Calculated properties

With HSE06 hybrid DFT, we obtain for RbMgCrF₆ [P312] a unit cell dimension a of 5.254 Å, a length of lattice vector c of 6.133 Å, a mass density of 3.123 g/cm^3, an average distance from each atom to its closest neighbor of 2.026 Å and a minimum nearest-neighbour distance of 1.915 Å.

With HSE06 hybrid DFT, we obtain for a (101̄1)-oriented YScO₃ surface [R3̄] (18.2 Å film) an average distance from each atom to its closest neighbor of 2.078 Å, a distance between the top and bottom atomic planes of the slab of 17.52 Å and a minimum nearest-neighbour distance of 1.930 Å.

Calculations on a (1 1 0)-oriented TiFeIrGa surface [F4̄3m] (4.2 Å film) with DFT (PBEsol) yield a total magnetic moment per atom of 0.3 μB per atom.

With HSE06 hybrid DFT, we obtain for Ba₂CaPd₃O₆ [Fmmm] a unit cell dimension a of 8.765 Å, a b-axis lattice constant of 11.49 Å and a length of lattice vector c of 15.02 Å. When it is measured, a = 8.717, b = 11.47, c = 14.933 Å (diffraction, on the paper's own axes).

Calculations on BaCa3Se4 [P4/mmm] with HSE06 hybrid DFT yield an electron effective mass of 0.40 m₀.

With PBEsol+DMFT, we obtain for MgY3Ir2RhZn2 [Amm2] a highest long-lived on-site d-electron moment in the paramagnetic (PM) phase of 0.014 μB, a largest instantaneous d-shell magnetic moment of 1.020 μB and a quasi-particle mass in units of the bare band mass of 1.007.

Calculations on the point defect Pd_Ta in TaTe₄ [C2/c] (1 in 6) with r2SCAN meta-GGA yield an average of the 8 shortest interatomic distances from the doping site of 2.997 Å and a change in cell volume per atom of 5.027 %.

With r2SCAN+rVV10, we obtain for the point defect Cs_Ba in Ba₃Cr₂S₆ [R3̄c] (1 in 12) (remark: not the ground state) a total magnetic moment per cell of 23 μB and a maximum local spin moment of 2.958 μB.

With DFT-LDA, we obtain for Ge substituting for Ga (next to 2 N) in Ga3NAs2 [C2221] (1 in 12) (remark: doubtful: it includes the strain energy of another functional's geometry) a substitution energy E_sub of 1.4 eV.

With r2SCAN meta-GGA, we obtain for the neutral point defect V_Au in Pt₄PdAu [P4/mmm] (24-atom cell) a mean radial shift ⟨Δr⟩ of the defect's first neighbours (negative if inward) of -0.036 Å and a largest displacement of a host atom of 0.057 Å.

With DFT-LDA, we obtain for Cd₂ZrO₄ [P4₃22] (remark: doubtful: it includes the strain energy of another functional's geometry) a ΔHf of -2.3 eV per atom.

With HSE06 hybrid DFT, we obtain for HfTiTa2Cr2 [C2/m] a calculated VBM–CBM gap of 0.0 eV.

Calculations on a (112̄0)-oriented NiAs-type ScTe surface (14.1 Å film) with r2SCAN+SOC yield an electron work function of 3.4 eV.

With DFT-LDA, we obtain for the point defect Pd_Rh (next to 1 Co and 6 La) in La₆Rh₂CoPt [R3] (1 in 8) a density of electronic states g(E) within roughly 0.4 eV on either side of the Fermi level of 0.764 states/eV per atom.

Calculations on Pd₅Te₂ [C2/m] with r2SCAN meta-GGA yield a unit cell dimension a of 14.04 Å, a b-axis lattice constant of 5.922 Å, a length of lattice vector c of 6.586 Å, a mass density of 10.67 g/cm^3, an average distance from each atom to its closest neighbor of 2.707 Å and a ∠(a, c) of the conventional cell of 116.5 degrees.

With DFT (PBEsol), we obtain for a neutral Ti-on-Rh antisite in BaTiRhP2 [I-4m2] (25-atom cell) (remark: doubtful: the average over energy may be far from the value at the Fermi level itself, and can even change the other way) a density of electronic states g(E) within roughly 0.4 eV on either side of the Fermi level of 0.492 states/eV per atom.

With DFT (PBEsol), we obtain for a (112̄0) thin film of ZrTa₂WC₄ (about 8 Å thick, with V for the outermost Ta) an electron work function of 4.0 eV.

With DFT (PBEsol), we obtain for the point defect Cl_Se (next to 2 Mn) in CsGdMnSe₃ [Cmcm] (1 in 18) (remark: not the ground state) a unit cell dimension a of 4.162 Å, a b-axis lattice constant of 15.74 Å, a length of lattice vector c of 10.96 Å, an average of the 2 shortest interatomic distances from the doping site of 2.609 Å and a change in cell volume per atom of -0.790 %.

Calculations on a (0 0 1)-oriented Ca₂LaSbO₆ surface [P2₁/c] (12.3 Å film) with HISS+SOC (remark: doubtful: the cells may differ in a second way, such as a distortion that only some of them made, so their differences needn't come from the stated change) yield a calculated direct band gap of 4.769 eV.

With PET-OMat-S (machine-learned potential), we obtain for the neutral point defect V_Hg (site 1 of 2) in Cd₃Hg₃Zn₂Se₈ [Cmm2] (32-atom cell, from the pure elements) an E_form of 2.0 eV.

With DFT (PBEsol), we obtain for a (0 0 1)-oriented CrBr₂ surface [P4₂/mnm] (3.7 Å film) an electron work function of 4.8 eV.

Calculations on RaCa2As2 [P-3m1] with r2SCAN meta-GGA yield a ΔHf of -1.4 eV per atom.

Calculations on the (110) surface of Zr4CN [I41md] (5.4 Å film) with v2-sregTM yield an electron work function of 3.3 eV.

With rev-vdW-DF2, we obtain for a (0 1 0)-oriented HfNiP surface [Pnma] (5.5 Å film) (remark: doubtful: it includes the strain energy of another functional's geometry) a γ_surf of 2.3 J/m².

With optPBE-vdW, we obtain for the point defect Cu_Al (next to 1 C and 3 N) in Al₈C₃N₄ [R3̄m] (1 in 24) (remark: doubtful: it includes the strain energy of another functional's geometry) a substitution energy E_sub of 4.7 eV.

With N12, we obtain for NiAs-type AlAs [P63/mmc] a density of electronic states g(E) within roughly 0.4 eV on either side of the Fermi level of 0.209 states/eV per atom.

Calculations on the (010) surface of BaRh2Si2 [P21/c] (10.0 Å film) with r2SCAN meta-GGA yield an electron work function of 3.4 eV.

Calculations on the (10-10) surface of MgRh3In2 [P-3m1] (3.9 Å film) with DFT-LDA yield a density of electronic states g(E) within roughly 0.2 eV on either side of the Fermi level of 1.241 states/eV per atom.

Calculations on HfTi3V2Si4Ge2 [Pmm2] with DFT-LDA yield a calculated VBM–CBM gap of 0.0 eV.

With GAM, we obtain for the neutral point defect Co_Mo in Mo₂CoNi [P4/mmm] (32-atom cell) a density of electronic states g(E) within roughly 0.4 eV on either side of the Fermi level of 0.954 states/eV per atom, an electron spin polarization in an energy window around EF of -1.18 %, a total magnetic moment per cell of 8.855 μB and a maximum local spin moment of 1.705 μB.

Calculations on Tl₂WCl₄Br₂ [C2/m] with HSE06 hybrid DFT (remark: doubtful: it includes the strain energy of another functional's geometry) yield a ΔHf of -0.8 eV per atom.

Calculations on Sc₄IrNiCu₂ [R3̄m] with DFT (PBEsol) yield a density of electronic states g(E) within roughly 0.4 eV on either side of the Fermi level of 0.674 states/eV per atom.